Computed values

Within DFT-LDA, CaMgS$_{2}$ [R$\bar{3}$m] is found to have a calculated band gap of 2.5 eV. Within MS2, Ti$_{2}$NbW$_{3}$Al$_{10}$ [P4mm] (+3% (110) biaxial strain) is found to have a calculated band gap of 0.0 eV. TaMo$_{3}$Se$_{8}$ [Imm2] was studied in GFN1-xTB (tight binding), where its calculated band gap equals 0.0 eV. Within PBE+D3(BJ), TaWS$_{2}$Se$_{2}$ [P3m1] (under biaxial strain of +2.4% in the (0001) plane, other dimensions fixed) is found to have a calculated band gap of 0.0 eV. As measured, AlN (wurtzite, P63mc) has a band gap of 6.2 eV (300 K, direct). layered hexagonal AlN [P63/mmc] was studied in GW (G₀W₀@PBE), where its calculated band gap equals 4.7 eV. CdNi$_{2}$O$_{4}$ [Fd$\bar{3}$m] (FM state) was studied in HSE06 hybrid DFT, where its calculated band gap equals 0.0 eV. InScAl$_{2}$N$_{4}$ [P3m1] was studied in DFT (PBE), where its calculated band gap equals 1.6 eV. CdZnW2O8 [P2] (+3% shear strain between [001] and [010]) was studied in HSE06@PBE, where its calculated band gap equals 4.7 eV. Within r2SCAN0, Pb$_{2}$OFCl [Cmme] (+2.4% (001) biaxial strain) is found to have a calculated band gap of 4.7 eV. GaAlAsP [Pm] (uniaxial strain ∥ [010]: -4.5%) was studied in HSE06@PBE, where its calculated band gap equals 1.4 eV. As measured, YTaO4 (C2/c) has a band gap of 5.0 eV (transmittance). Within HSE06@PBE, M-type YTaO$_{4}$ is found to have a calculated band gap of 6.0 eV. Within HSE03, a nanosheet of Bi$_{2}$AlSbTe$_{6}$ is found to have a calculated band gap of 0.9 eV. Within DFT (PBEsol), Sn3SSe2 [Immm] (on the lattice of Ge3SSe2) is found to have a calculated band gap of 0.0 eV. PbSiP$_{2}$ [P3m1] was studied in r2SCAN meta-GGA, where its calculated band gap equals 0.5 eV. In the lab, InSe (P-6m2) shows a band gap of 1.31 eV (4 K, near-band-edge photoluminescence peak). epsilon-InSe was studied in r2SCAN+D4, where its calculated band gap equals 0.7 eV. Within PBE0@PBE, HfSnSi$_{2}$O$_{8}$ [I$\bar{4}$m2] (-1% (001) biaxial strain) is found to have a calculated band gap of 5.7 eV.